DFT results

r2SCAN run on Ni₂Co₂SeS₇ in P1, No. 1 finished: incompressibility = 100 GPa
r2SCAN+U+rVV10 run on FeTa₃O₆F₆ in P1̄, No. 2 finished: incompressibility = 32 GPa
r2SCAN run on TiVS₂ (titanium vanadium sulfide) in P6₃/mmc, No. 194 finished: incompressibility = 106 GPa
r2SCAN run on Rh₂Si₃S₃ in R3̄, No. 148 finished: incompressibility = 133 GPa
r2SCAN run on VMn₄B₃ (vanadium manganese boride) in I4/mcm, No. 140 finished: incompressibility = 210 GPa
r2SCAN+rVV10 run on ZnSn₃Sb₂ (zinc tin antimonide) in I4̄m2, No. 119 finished: incompressibility = 48 GPa
r2SCAN run on BaSn2 in P-3m1 finished: incompressibility = 37 GPa
r2SCAN run on Cr₃PtN (chromium platinum nitride) in P4̄m2, No. 115 finished: incompressibility = 165 GPa
r2SCAN run on Ta₆C₅ (tantalum carbide) in C2/m, No. 12 finished: incompressibility = 286 GPa
r2SCAN run on Pt2CoGa in I4/mmm finished: incompressibility = 213 GPa
r2SCAN+rVV10 run on magnesium fluorosulfate (MgS₂O₆F₂) in P3̄, No. 147 finished: incompressibility = 23 GPa
r2SCAN run on Ti₄SiN₂ in Cmcm, No. 63 finished: incompressibility = 206 GPa
r2SCAN+U run on LaMo₂O₆ (lanthanum molybdenum oxide) in P2₁, No. 4 finished: incompressibility = 131 GPa
r2SCAN run on Ca-Sn compound CaSn₈ in P3̄m1, No. 164 finished: incompressibility = 41 GPa
r2SCAN run on Co-Pd-Zn compound Co₂PdZn₂ in P4/nmm, No. 129 finished: incompressibility = 150 GPa
r2SCAN run on Mn-Co-Ir compound Mn₃CoIr₂₄ in R3̄m, No. 166 finished: incompressibility = 326 GPa
r2SCAN run on magnesium metaborate (MgB₂O₄) in Cmce, No. 64 finished: incompressibility = 161 GPa
PBEsol run on L12 Fe₃Ge finished: incompressibility = 212 GPa
r2SCAN run on dicalcium silicate (Ca₂SiO₄) in P4̄2m, No. 111 finished: incompressibility = 69 GPa [lab value: Ca2SiO4 (P21/c): bulk modulus 103 GPa (powder)]
r2SCAN+U run on Ca₂MnTc₃O₉ (calcium manganese technetium oxide) in Pnma, No. 62 finished: incompressibility = 194 GPa
r2SCAN run on MgAl₂SiO₆ in R3̄, No. 148 finished: incompressibility = 226 GPa
r2SCAN run on Re₃OsN (rhenium osmium nitride) in P6̄m2, No. 187 finished: incompressibility = 419 GPa
r2SCAN run on W₃Ni₃BP₂ in P6̄2m, No. 189 finished: incompressibility = 286 GPa
r2SCAN+U run on FeCr₃O₆ (iron chromium oxide) in R3, No. 146 finished: incompressibility = 230 GPa